Simulation summary

GaS in Fm-3m, no. 225 (on the lattice of GaSe) was studied in PBE, where its density of states within about 0.2 eV of the Fermi level equals 0.525 states/eV per atom.

Hf3Si3N8 in C2, no. 5 was studied in r²SCAN, where its calculated band gap equals 2.23 eV.

Cd5SeTe4 in I4/mmm, no. 139 (at 2 GPa) was studied in revTPSS, where its density of states within about 0.2 eV of the Fermi level equals 0.388 states/eV per atom.

InGaAl2N4 in Pm, no. 6 was studied in PBEsol, where its calculated band gap equals 1.64 eV.

PtCoNi2Ge2Si2 in Pm, no. 6 was studied in rSCAN, where its density of states within about 0.2 eV of the Fermi level equals 0.275 states/eV per atom.

GaAlP2 in P-4m2 was studied in PBEsol, where its lowest optical phonon at the zone centre (negative if imaginary) equals 117.0 cm⁻¹.

Within PBEsol, LaScSi2O7 in C2, no. 5 (at 12 GPa) is found to have a calculated band gap of 4.96 eV.

Within PBEsol, tetragonal BaC2 is found to have a volume of 22.2 Å³/atom.

Within PET-OMat-S (machine-learned potential), hcp Ir (at 15 GPa) is found to have a volume of 14.0 Å³/atom. Experimentally, Ir (Fm-3m) at ambient pressure has a volume of 14.15 Å³/atom (diffraction).

Within PBE, PtNiGe2 in Pmn2_1, no. 31 (+3.6% shear strain between [010] and [001]) is found to have a density of states within about 0.2 eV of the Fermi level of 0.302 states/eV per atom.

Within PBEsol, NaZnAs in P4/nmm (remark: without LO-TO splitting) is found to have a highest zone-center phonon of 231 cm-1.

B2 RhAl was studied in LDA, where its volume equals 12.9 Å³/atom.

Within PBE+D3(BJ), W4Se3Te5 in Pm, no. 6 is found to have a density of states within about 0.4 eV of the Fermi level of 0.277 states/eV per atom.

In2Al2As3Bi in Pm, no. 6 was studied in PBEsol+D3(BJ), where its calculated band gap equals 0.00 eV.

Within PBE+D3, InGaSb2 in P3m1, no. 156 (+1% biaxial strain in the (0001) plane) is found to have an energy relative to the unstrained cell of 1.892 meV/atom and a mean in-plane stress, positive in tension of 0.943 GPa.

Within PBEsol, IrCu2 in P-3m1, no. 164 is found to have a volume of 12.5 Å³/atom.

Within SevenNet-l3i5 (machine-learned potential), TiVO4 in I-4m2, no. 119 is found to have a volume of 11.6 Å³/atom.

Within PBE, rock-salt PbTe in Fm-3m, no. 225 is found to have a calculated smallest direct gap of 0.832 eV. In experiments on it, the smallest direct gap is 0.32 eV (rocksalt, 300 K, direct).

Within PBEsol, VCr3B3C in Amm2 (-0.8% biaxial strain in the (001) plane) is found to have a volume of 8.1 Å³/atom.

MoZn3 in Pm-3m (on the lattice of TiZn3) was studied in r²SCAN (remark: doubtful), where its mean Fermi velocity equals 4.878 10⁵ m/s.

Within PBE+U, KV4Mn3O12 in P1, no. 1 is found to have a largest spin moment on one atom of 4.510 μB.

Within PBEsol, MgZnSn2O6 in Pm, no. 6 (+1.5% uniaxial strain along [010]) is found to have an energy relative to the unstrained cell of 0.616 meV/atom and a uniaxial stress, positive in tension of 1.233 GPa.

BaSnZr2O6 in I-42m, no. 121 was studied in PBEsol (remark: without LO-TO splitting), where its highest zone-center phonon equals 777 cm-1.

hexagonal Pd2Ge in P-62m was studied in PBEsol, where its density of states within about 0.2 eV of the Fermi level equals 0.217 states/eV per atom.